DFT results

Formula & Symmetry & System & Theory & Remark & Calculated band gap [eV] & lab value \\
\hline
cubic SrTiO3 & Pm-3m & +1% biaxial strain in the (001) plane & DFT-r2SCAN & - & 2.27 & unstrained SrTiO3 (Pm-3m): band gap 3.2 eV (bulk) \\
SiC & P3m1, no. 156 & - & optB88-vdW & - & 0.00 & SiC (6H): band gap 3.0 eV (approximate value) \\
Zr-Cu compound ZrCu & Pm$\bar{3}$m, no. 221 & - & r2SCAN+rVV10 & - & 0.00 & - \\
vacancy-ordered double perovskite Cs$_{2}$TiCl$_{6}$ & - & at 4 GPa & DFT-HSE06 & - & 3.51 & Cs2TiCl6 (Fm-3m): optical gap 2.54 eV (film, optical absorption onset) \\
Ga$_{3}$P$_{2}$Sb & I$\bar{4}$m2, no. 119 & -4.5% biaxial strain in the (110) plane & HSE06@PBE & - & 0.91 & Ga3P2Sb (alloy, F-43m): band gap 1.65 eV (film) \\
BaMoS3 & P63/mmc & - & DFT-PBEsol & - & 0.00 & - \\
sphalerite ZnSe & - & - & DFT-PBE & - & 1.17 & band gap 2.7 eV (p-type) \\
sinoite (Si$_{2}$N$_{2}$O) & - & +2% uniaxial strain along [100] & HSE06@PBE & - & 6.20 & - \\
trigonal K$_{2}$GeF$_{6}$ & - & +0.75% uniaxial strain along [0001] & DFT (LDA) & - & 6.18 & - \\
ruthenium cobalt silicide RuCo$_{2}$Si$_{3}$ & P4/mmm, no. 123 & - & DFT-PBEsol & - & 0.00 & - \\
calcium tantalum oxide CaTaO$_{3}$ & Pm$\bar{3}$m, no. 221 & on the lattice of SrTaO3 & DFT-r2SCAN & - & 0.00 & - \\
PbCd5S3Se3 & Cm & +0.75% shear strain between [100] and [010] & DFT-r2SCAN & - & 1.21 & - \\
CdMnSeTe & R3m, no. 160 & +2% uniaxial strain along [0001] & DFT (LDA) & not the ground state & 0.25 & - \\
gold gallium chloride AuGaCl$_{4}$ & C2/m, no. 12 & - & DFT-PBE & - & 0.98 & - \\
scandium nickel antimonide ScNiSb & F$\bar{4}$3m, no. 216 & on the lattice of LuNiSb & DFT-HSE06 & - & 0.37 & unstrained ScNiSb (F-43m): band gap 0.38 eV (Arrhenius fit of resistivity) \\
CdSiO$_{3}$ & C2/m, no. 12 & at 6 GPa & HSE06@PBE & - & 3.26 & CdSiO3 (P21/c) at ambient pressure: band gap 5.1 eV (powder, 10 K, synchrotron UV-VUV luminescence excitation edge) \\